DFT results

Calculations on a thin (110)-oriented layer of Co2Pd (film thickness ~7 Å, {100}-oriented with respect to the parent cubic axes, Ir in place of the outermost Pd) with PBE yield a N(E) within ~0.2 eV of EF of 1.241 states/eV per atom, a spin polarisation in the vicinity of the Fermi level of -54.00 % and a highest spin magnetic moment among all atomic sites of 1.888 Bohr magnetons.
Calculations on a (0001) slab of hexagonal close-packed Tl (8.3 Å thin film) with PBE yield a N(E) within ~0.2 eV of EF of 0.823 states/eV per atom.
With LDA, we obtain for the (110) surface of InAl3 (Pmmm) (4.8 Å film) (remark: doubtful) a N(E) within ~0.2 eV of EF of 0.540 states/eV per atom.
With PBE+D3(BJ), we obtain for a free-standing 2D crystal of HfS3 (P2_1/m) (2 layers thick) a mh* (harmonic average over directions) of 0.479 m₀.
With PBEsol, we obtain for PdGa2Al2Ge (R3m) a cell length a of 4.289 angstrom and a c-axis length of 20.58 angstrom.
Calculations on a (100) slab of GaAlAs2 (Pmn2_1) (8.1 Å thin film) with HSE06@PBE yield a calculated electronic band gap of 1.75 eV.
Calculations on a (010) slab of GaAl5P2As4 (Cm) (6.0 Å thin film) with HSE06@PBE yield a calculated electronic band gap of 0.97 eV.
Calculations on Ba2AlSb (Amm2) with PBE yield a cell length a of 4.573 angstrom, a unit-cell parameter b of 5.246 angstrom, a c-axis length of 12.64 angstrom, a mass per unit volume of 4.635 g/cm3, an average nearest-neighbour interatomic distance of 3.235 angstrom and a closest atom–atom distance of 2.879 angstrom.
With PBE, we obtain for Y2CeH9 (P-3m1) a highest spin magnetic moment among all atomic sites of 0.754 Bohr magnetons.
Calculations on gamma-GaSe (R3m) with r²SCAN+D3(BJ) yield a calculated lowest direct bandgap of 1.441 eV. Experiment gives GaSe (R3m) a band gap of 2.0 eV.
With PBEsol, we obtain for a (001) slab of FeGa3 (P4_2/mnm) (6.5 Å thin film) an E_surf of 1.89 J/m².
Calculations on rock-salt ZrN with PBEsol yield a cell length a of 4.553 angstrom, a mass per unit volume of 7.408 g/cm3, an average nearest-neighbour interatomic distance of 2.276 angstrom and an average distance from N to its 6 nearest neighbors of 2.276 angstrom. In experiments on it, a = 4.577 Å (fcc) and the density is 7.1 g/cm³ (listed as bulk density).
Calculations on a (100) slab of γ-TiCu (P4/nmm) (4.7 Å thin film) with PBE yield a work function Φ of 3.68 eV.
Calculations on the (10-10) surface of TlSe (P63/mmc) (13.5 Å film) with PBE+D3(BJ) yield a N(E) within ~0.2 eV of EF of 0.403 states/eV per atom.
Calculations on Ta2AsP (Imm2) with PBE yield a N(E) within ~0.2 eV of EF of 0.141 states/eV per atom, a shear modulus (VRH average) of 106.2 GPa and a Young's modulus (Voigt–Reuss–Hill average) of 268.7 GPa.
With PBEsol, we obtain for a (100) slab of Al3P2As (Imm2) (7.8 Å thin film) an average nearest-neighbour interatomic distance of 2.357 angstrom, a slab thickness d between the centres of the outermost atoms of 6.497 angstrom and a closest atom–atom distance of 2.330 angstrom.
With r²SCAN, we obtain for Be substituting for B in BP (I-4m2) (under +1.5% of biaxial strain in the (001) plane, 1 in 16) a calculated largest spacing between adjacent energy levels near the Fermi level of 1.092 eV and a calculated energy gap between occupied and unoccupied states of 0.000 eV. When undoped BP (sphalerite) is measured, the band gap is 2.1 eV (298 K, approximate).
With PET-OMAD-S (machine-learned potential), we obtain for Sc3Ta3AlGaN2 (Amm2) a V/N of 15.2 Å^3/atom.
With MACE-MPA-0 (machine-learned potential), we obtain for Pt2NiTe3 (C2/m) a K0 of 48 GPa.
Calculations on a (110) slab of zinc-blende CdSe (F-43m) (10.9 Å thin film) with r²SCAN yield an E_vac − E_VBM of 5.95 eV. Experimentally, CdSe (phase not stated) has an ionisation energy of 6.62 eV (single crystal, (110) face, 1x1 surface).
Calculations on a neutral Fe vacancy (6-fold site) in Fe5ZnO8 (F-43m) (28-atom cell) with PBEsol (remark: doubtful) yield a N(E) within ~0.4 eV of EF of 0.626 states/eV per atom.
Calculations on the (11-20) surface of InSc2N3 (P3m1) (3.4 Å film) with LDA yield an E_vac − E_VBM of 4.35 eV.
With r²SCAN, we obtain for Sn5SeTe4 (R-3m) a calculated electronic band gap of 0.00 eV.
Calculations on a neutral Ta-on-Li antisite (Ta(Li)) (site 1 of 2) in Li2TaNbO6 (R3) (supercell of 40 atoms) with PBEsol yield an average outward movement of the atoms coordinating the defect site of -0.058 angstrom and a displacement d_max of the most displaced host atom of 0.161 angstrom.